| Compound | Space group | System | Functional | Result | measured |
|---|---|---|---|---|---|
| rock-salt NbC | Fm-3m | -0.8% biaxial strain in the (111) plane | DFT (PBEsol) | in-plane ρ0 × λ (⊥ c) 6.945 10⁻¹⁶ Ω m²; (ρλ)_c 7.096 10⁻¹⁶ Ω m²; ΔE vs. the undeformed cell 2.737 meV per atom; average in-plane stress (tensile positive) -5.044 GPa | - |
| Zn2SSe | P3m1 | under biaxial strain of -0.8% in the (0001) plane | SevenNet-0 (machine-learned potential) | volume 22 Å³ per atom | - |
| NaCl-type strontium sulfide | - | [111] axis strained uniaxially by +1.2% | DFT (PBE) | calculated bandgap 2.4 eV | unstrained SrS (Fm-3m): band gap 4.1 eV (298 K) |
| body-centered cubic potassium | - | under biaxial strain of -1.6% in the (110) plane | r2SCAN meta-GGA | λ 0.094; electronic MFP λe (T = 300 K) 72.78 nm | unstrained K (Im-3m): electron–phonon coupling constant 0.11 (point-contact (transport-like) lambda, free-electron model, point-contact spectroscopy) |
| rock-salt hafnium nitride | Fm-3m | under 5 GPa | DFT (PBEsol) | volume 11 Å³ per atom | HfN (Fm-3m) at ambient pressure: volume 11.53 Å³/atom (diffraction) |
| β-Sn | I41/amd | at 2 GPa | DFT (PBE) | in-plane ρ0 × λ (⊥ c) 7.803 10⁻¹⁶ Ω m²; (ρλ)_c 9.351 10⁻¹⁶ Ω m² | - |
| rock-salt magnesium selenide | Fm-3m | under 4.5 GPa | PW91 | volume 20 Å³ per atom | - |
| epsilon-zirconium dihydride | - | under 16 GPa | DFT (PBEsol) | in-plane ρ0 × λ (⊥ c) 19.22 10⁻¹⁶ Ω m²; (ρλ)_c 17.20 10⁻¹⁶ Ω m² | - |
| KYO2 | R-3m | on the lattice of KLaO2 | PET-OMAD-S (machine-learned potential) | shear modulus (VRH average) 35.34 GPa; E_Hill 84.17 GPa; elastic stiffness coefficient c11 136.1 GPa; elastic stiffness coefficient c12 25.74 GPa; elastic stiffness coefficient c13 2.12 GPa; elastic stiffness coefficient c33 90.73 GPa | - |
| VTaC2 | P-3m1 | - | LDA+SOC | volume 10 Å³ per atom | - |
| hafnium silicon selenide | P4/nmm | in the HfSiS lattice | DFT (PBEsol) | mean distance to the closest neighbouring atom 2.596 Å; mean bond length between the Se site and its 5 nearest neighbours 2.694 Å | - |
| cubic boron arsenide | - | [001] axis strained uniaxially by +0.8% | DFT (PBEsol) | volume 14 Å³ per atom | unstrained BAs (F-43m): volume 13.63 Å³/atom (diffraction) |
| AlGaInAs3 | Imm2 | in the InGaAlP3 lattice | DFT (PBEsol) | mean distance to the closest neighbouring atom 2.397 Å; mean bond length between the As site and its 4 nearest neighbours 2.424 Å | - |
| Zn2MgO3 | I-4m2 | - | DFT (PBEsol) | static dielectric constant κ 8 | - |
| zirconium monosulfide | P4/nmm | - | DFT-LDA | volume 17 Å³ per atom | volume 19.88 Å³/atom (diffraction) |
| carbon | Fd-3m | under biaxial strain of +1.6% in the (001) plane | PET-OMAD-S (machine-learned potential) | volume 6 Å³ per atom | unstrained C (Fd-3m): volume 5.67 Å³/atom (303 K, diffraction) |